## ordered Mo₀.₂₅W₀.₇₅Pt₂ (C2/m)
r2SCAN results
V/N: 15.2 Å³/atom

## Y₆SiC₂I₆ (C2/m)
LDA results
V/N: 27.0 Å³/atom

## In4AlN5 (Cm)
r2SCAN results
V/N: 14.4 Å³/atom

## Ag₂HgGeTe₄ (I4̄)
r2SCAN results
V/N: 32.3 Å³/atom

## FeSeS (P2/m)
r2SCAN results
V/N: 15.0 Å³/atom

## K₂Ag₂ZrTe₄ (C222)
SevenNet-l3i5 (machine-learned potential) results
V/N: 35.3 Å³/atom

## TaAlCo₄ (F4̄3m)
EAM (force field) results
V/N: 13.1 Å³/atom

## Rb₂K₂OBr₂ (I4/mmm)
MACE-MPA-0 (machine-learned potential) results
V/N: 34.4 Å³/atom

## BaO₄ (C2/c)
r2SCAN results
V/N: 14.0 Å³/atom

## ordered Cd₀.₂₅Hg₀.₇₅Te (Pmn2₁)
PET-MAD-S 1.6 (machine-learned potential) results
V/N: 35.5 Å³/atom

## Y₅Sc₃As₄P₄ (C2/m)
N12-SX results
V/N: 21.7 Å³/atom

## FeCo₃Pd₂ (P3̄m1)
r2SCAN results
V/N: 12.7 Å³/atom

## InSbSe (Pm)
r2SCAN+D3(BJ) results
V/N: 33.5 Å³/atom

## ordered In₀.₅Al₀.₅Ag₃ (P4/mmm)
PBEsol results
V/N: 17.0 Å³/atom

## Ba3La6Co2Cu (P-31m)
PBEsol results
V/N: 35.4 Å³/atom

## SbInSeTe₂ (R3m)
rev-vdW-DF2 results
V/N: 30.1 Å³/atom

## AuSn₂ (C2/c)
r2SCAN results
V/N: 23.8 Å³/atom
experiment: AuSn2 (Pbca): volume = 23.88 Å³/atom (diffraction)

## Ta₂Pt₂SiGe (Pm)
r2SCAN results
V/N: 15.8 Å³/atom

## CoPtNi2SiGe (Imm2)
PBEsol results
V/N: 12.2 Å³/atom

## ScPtNiSn (F-43m)
r2SCAN results
V/N: 16.5 Å³/atom

## RuSn (Cmmm)
PBEsol results
V/N: 19.3 Å³/atom

## BeZnHg3Te5 (P1)
HSE06 results
V/N: 30.9 Å³/atom

## Ti3Al (P63/mmc)
PBEsol results
V/N: 16.1 Å³/atom
experiment: volume = 16.72 Å³/atom (300 K, diffraction)

## Mo₂VReS₈ (Imm2)
r2SCAN+D3(BJ) results
V/N: 17.5 Å³/atom